Calculated properties

chromium gallium carbide MAX phase (No. 194), -1.5% [1-100] uniaxial strain; MACE-MPA-0 (machine-learned potential); volume 11.1 Å³/atom
bismuth manganite (No. 146); PBE (remark: not the ground state); volume 12.8 Å³/atom
ordered Ta0.5Nb0.5N (No. 8); WC; volume 10.7 Å³/atom
HfBa2O4 (No. 139); PET-OMat-S (machine-learned potential); volume 17.1 Å³/atom
NbZrSi4 (F222), at 2.5 GPa; PBE; volume 15.4 Å³/atom
ordered Ge0.125Si0.875 (No. 38), +1% [001] uniaxial strain; CHGNet 0.3.0 (machine-learned potential); volume 20.9 Å³/atom
Al3Co2Ti (No. 164); MACE-MPA-0 (machine-learned potential); volume 13.7 Å³/atom
KBiHf2O6 (Amm2), at 15 GPa; PBEsol; volume 12.8 Å³/atom
ilmenite-type LiNbO3 (R-3); PBE; volume 11.5 Å³/atom; vs lab value: volume 11.26 Å³/atom (diffraction)
Re3P (I-42m); MACE-MPA-0 (machine-learned potential); volume 14.0 Å³/atom
GaIn2PAs2 (No. 71), under 2 GPa; PBEsol; volume 20.1 Å³/atom
alpha-quartz SiO2 (P3221); non-SCC DFTB (tight binding); volume 12.3 Å³/atom; vs lab value: volume 12.56 Å³/atom (diffraction)